Computed values

When Ta3Nb2Sb4 [Cm] (pH: 0) is calculated with a Pourbaix diagram (PBE, with tabulated energies of ions and oxides), the ΔG_pbx (pH 0, 0 V) is 1.69 eV/atom, the dissolved plus gaseous atom fraction on an O- and H-free basis (pH = 0, E = 0 V) is 0.0 % and the volume of O-bearing solid corrosion products normalized to the volume of material consumed (pH 0, 0 V) is 1.3.